DFT (LDA) gives the (100) monoclinic Pb7S3Se4 surface (space group C2/m, no. 12) (8.6 Å film) an E_vac − E_CBM of 4.29 eV.

DFT (r2SCAN) predicts that a neutral W-on-vanadium antisite defect in trigonal W4VCN4 (space group P3m1, no. 156) (40-atom cell) has a mean radial displacement of the defect's first coordination shell (positive outward) of 0.016 Å.

DFT (r2SCAN) predicts that a (100) slab of tetragonal Gd2CuO4 (gadolinium copper oxide) (space group I4/mmm, no. 139) (5.8 Å film) has a density of states within about 0.2 eV of the Fermi energy of 0.147 states/eV per atom, a degree of spin polarisation around EF of 42.82 % and a largest local spin magnetic moment μ_spin of 6.848 Bohr magnetons.

DFT (r2SCAN) predicts that hexagonal Ga3Pd2RhY3 (space group P-62m, no. 189) has a bulk modulus B of 103 GPa.

PBEsol+DMFT predicts that Bi incorporated on the Fe sublattice in cubic Ir3Fe (space group Pm-3m, no. 221) (1 in 8) has a largest persistent d-electron local moment in the paramagnet of 1.446 Bohr magnetons and a largest instantaneous d-shell moment m_inst of 2.244 Bohr magnetons.

hybrid DFT (HSE06) predicts that Mn incorporated on the Ni sublattice (14-fold site) in tetragonal Al4Ni5Sc (space group P4/mmm, no. 123) (1 in 20) has an energy of substitution of 2.33 eV.

DFT (r2SCAN) predicts that the (110) surface of WFe2Al (space group P4/mmm) (8.1 Å film) has a γ_surf of 2.59 J m-2.

HSE12 gives the (100) surface of Hf2PdGe2 (space group P4/mbm) (6.5 Å film) (remark: doubtful: it includes the strain energy of another functional's geometry) a γ_surf of 1.90 J m-2.

DFT-PBEsol predicts that the (010) surface of La2AgCu (space group Pmn21) (15.0 Å film) has a γ_surf of 1.04 J m-2.

hybrid DFT (HSE06) gives a neutral Ni-on-Pt antisite in Co2PtNi2Al3 (space group Cmmm) (32-atom cell) a density of states within about 0.4 eV of the Fermi energy of 0.384 states/eV per atom.

DFT-PBEsol predicts that the (11-20) rhombohedral AlCuAg2Sc4 surface (space group R-3m, no. 166) (11.8 Å film) has a work function φ of 3.74 eV.

N12 gives monoclinic Ir2VTeSe5 (space group Cm, no. 8) a density of states within about 0.4 eV of the Fermi energy of 0.570 states/eV per atom, a degree of spin polarisation around EF of 23.29 % and a largest local spin magnetic moment μ_spin of 1.239 Bohr magnetons.

DFT-PBEsol gives tetragonal V3Ti (space group P4/nmm, no. 129) a density of states within about 0.2 eV of the Fermi energy of 1.728 states/eV per atom, a G_VRH of 23.97 GPa, a Hill-averaged Young's modulus of 68.56 GPa, an elastic constant C11 of 252.2 GPa, an elastic constant C12 of 120.0 GPa and an elastic constant C13 of 129.3 GPa.

DFT (r2SCAN) predicts that the (100) tetragonal Ga2Ti2Y surface (space group I4/mmm, no. 139) (4.0 Å film) has a computed energy gap of 0.00 eV.

DFT (LDA) predicts that kotulskite (palladium monotelluride) has a volume per atom of 21.0 A^3/atom. Measurements on it find a volume of 21.17 Å³/atom (diffraction).

hybrid DFT (HSE06) predicts that the (111) cubic Pd3Eu surface (space group Pm-3m, no. 221) (4.7 Å film) (remark: doubtful: it includes the strain energy of another functional's geometry) has a γ_surf of 1.04 J m-2.